Calculated properties

compound & space group & system & functional & remark & result & expt. \\
\hline
Gd2PdO4 & I4/mmm & - & r2SCAN meta-GGA & - & crystallographic density D$_{x}$ 8.62 g/cc; formation energy with respect to competing phases 83 meV/atom; E$_{coh}$ 6.12 eV atom⁻¹; DOS at the Fermi level 0.25 per eV per atom & - \\
trigonal UCu$_{2}$P$_{2}$ & P$\bar{3}$m1, no. 164 & - & r2SCAN meta-GGA & - & volume 16.9 Å^3/atom & - \\
orthorhombic CsMnFe$_{2}$F$_{9}$ & Cmmm, no. 65 & - & r2SCAN meta-GGA & - & volume 14.9 Å^3/atom & - \\
tetragonal ordered LiMg$_{0.5}$Zn$_{0.5}$As & I$\bar{4}$2d, no. 122 & - & HSE06 hybrid DFT & - & calculated minimum direct energy gap 1.77 eV & - \\
monoclinic Cu$_{5}$HgS$_{4}$ & C2, no. 5 & nonmagnetic calculation & r2SCAN meta-GGA & - & calculated band gap E$_{g}$ 0.00 eV & - \\
TiOF & Pna21 & - & r2SCAN+U & the magnetic order is undecided & magnetization M 0.33 Bohr magnetons per atom & - \\
CsMn3ZnSb3 & Pma2 & - & r2SCAN meta-GGA & - & crystallographic density D$_{x}$ 5.31 g/cc; formation energy with respect to competing phases -8 meV/atom; E$_{coh}$ 2.77 eV atom⁻¹ & - \\
tetragonal PrBi$_{2}$O$_{4}$Br & P4/mmm, no. 123 & - & HSE06 hybrid DFT & 4f levels left out & calculated band gap E$_{g}$ 2.02 eV & - \\
rhombohedral LiSbF$_{6}$ & R$\bar{3}$, no. 148 & - & DFT (PBE) & - & formation enthalpy -2.50 eV atom⁻¹ & - \\
CoCr5O9 & P-3 & - & r2SCAN+U & - & formation enthalpy -2.16 eV atom⁻¹ & - \\
CsLuZn3Te5 & R3m & - & PBEsol, Reuss's bound at 300 K & - & PBEsol Reuss bulk modulus K$_{R}$ at room temperature 37.9 GPa & - \\
URu₂Si₂ & I4/mmm, tetragonal & non-spin-polarized & r2SCAN meta-GGA & - & K$_{0}$ 197 GPa & URu2Si2 (fct, I4/mmm): bulk modulus 137 GPa (adiabatic, approximate) \\
trigonal CaSiBH & P3m1, no. 156 & - & DFT (PBE) & - & crystallographic density D$_{x}$ 2.56 g/cc; formation energy with respect to competing phases 123 meV/atom; E$_{coh}$ 4.05 eV atom⁻¹ & - \\
Cr5O4F8 & Cm & - & r2SCAN+U & - & crystallographic density D$_{x}$ 4.30 g/cc; formation energy with respect to competing phases 62 meV/atom; DOS at the Fermi level 0.16 per eV per atom & - \\
Au2AsS2 & C2/m & - & HSE06 hybrid DFT & - & calculated band gap E$_{g}$ 1.49 eV & - \\
orthorhombic BrF$_{3}$ & Cmc2$_{1}$, no. 36 & - & HSE06 hybrid DFT & - & calculated band gap E$_{g}$ 4.07 eV & - \\
tetragonal CaCrO$_{2}$ & P4/mmm, no. 123 & - & HSE06 hybrid DFT & - & formation enthalpy -2.48 eV atom⁻¹ & - \\
tetragonal CsBe$_{4}$As$_{3}$ & P4/mmm, no. 123 & - & r2SCAN+rVV10 & - & crystallographic density D$_{x}$ 4.41 g/cc; formation energy with respect to competing phases -38 meV/atom; E$_{coh}$ 3.55 eV atom⁻¹ & - \\
tetragonal CrTaCl$_{7}$ & P4$_{2}$/mmc, no. 131 & - & r2SCAN+rVV10 & - & magnetization M 0.44 Bohr magnetons per atom & - \\
Mn$_{2}$GaC MAX phase & - & - & DFT (PBE) & - & largest site-resolved magnetic moment 1.74 Bohr magnetons; μ$_{0M}$ 0.95 T; absolute spin polarisation at the Fermi level 14 %; E(lowest non-FM order) − E(FM) 0.0 meV per magnetic atom & Mn2GaC (P63/mmc): ordered moment 1.51 μB (film, 150 nm, for Mn, 300 K, neutron diffraction) \\
monoclinic NaCr$_{2}$O$_{5}$ & C2/c, no. 15 & - & r2SCAN meta-GGA & - & crystallographic density D$_{x}$ 3.72 g/cc; formation energy with respect to competing phases 64 meV/atom; E$_{coh}$ 4.85 eV atom⁻¹; DOS at the Fermi level 0.34 per eV per atom & - \\
tetragonal Fe$_{3}$Co$_{4}$Al & I4$_{1}$/amd, no. 141 & - & r2SCAN meta-GGA & - & magnetization M 1.87 Bohr magnetons per atom & - \\
NaLiCrO4 & Imma & - & r2SCAN meta-GGA & - & magnetization M 0.00 Bohr magnetons per atom & - \\
monoclinic Rb$_{2}$TlGaTe$_{4}$ & C2/c, no. 15 & - & r2SCAN meta-GGA & - & formation enthalpy -0.77 eV atom⁻¹ & - \\